Computed values

compound; space group; system; functional; remark; computed band gap [eV]; measured
CuxAg1−xAlS2 (x = 0.125); No. 122; chemically disordered alloy; HSE; -; 2.99; -
RhAg2CaCl8; No. 10; -; r²SCAN+rVV10; -; 0.00; -
Os3Rb2O5Cl7; No. 15; -; r²SCAN; -; 0.00; -
BaCuPO4F; No. 19; -; r²SCAN; -; 1.23; -
YNiSb1−xBix (x = 0.514); No. 216; chemically disordered alloy; HSE; -; 0.37; -
ordered In0.5Ga0.5N; No. 26; -; r²SCAN; -; 0.85; In0.5Ga0.5N (alloy, wurtzite, P63mc): band gap 1.75 eV (film, 295 K, optical absorption)
Mo(Te1−xOx)2 (x = 0.0335); No. 194; chemically disordered alloy; HSE; -; 1.21; -
Ag3As0.25P0.75O4; No. 218; chemically disordered alloy; HSE; The cell didn't keep the structure that is given, since the atoms of one kind of site moved 0.28 Å together, so its values are those of a distorted form; 1.85; -
GdO2; C2/m; -; r²SCAN; -; 3.92; -
Cu3PSe3S; No. 8; -; r²SCAN; -; 0.43; -
Ba2Cu3O4Cl2; I4/mmm; -; r²SCAN; -; 0.00; -
V2Zn4O9; No. 4; -; r²SCAN; -; 2.72; -
Mg0.756Zn0.244Te; F-43m; random alloy; HSE; -; 2.97; -
CuIn0.25Al0.75Te2; I-42d; random alloy; HSE; -; 1.85; -
VxTi1−xO2 (x = 0.25); No. 51; chemically disordered alloy; HSE; -; 2.22; -
Cu3Sb0.875As0.125S4; No. 121; chemically disordered alloy; HSE; The semilocal gap was 0.15 eV narrower at other k-points than at the end members' valleys, so the gap is too wide by about that; 0.45; -
YTixMn1−xO3 (x = 0.25); No. 62; chemically disordered alloy; HSE; -; 1.77; -
MoxW1−xS2 (x = 0.256); No. 160; chemically disordered alloy; HSE; -; 1.55; -
Gd3Nb0.2Sb0.8O7; No. 63; chemically disordered alloy; HSE; -; 4.61; -
InxGa1−xP (x = 0.108); No. 216; chemically disordered alloy; HSE; -; 2.26; -
Cu2Zn0.875Mg0.125SiS4; No. 31; chemically disordered alloy; HSE; -; 2.69; -
YxCa1−xTiO3 (x = 0.5); No. 62; chemically disordered alloy; HSE; -; 1.23; -
AgIn(Se1−xSx)2 (x = 0.896); No. 122; chemically disordered alloy; HSE; -; 1.41; -
CeGaO3; Pnma; -; r²SCAN+U; -; 1.79; -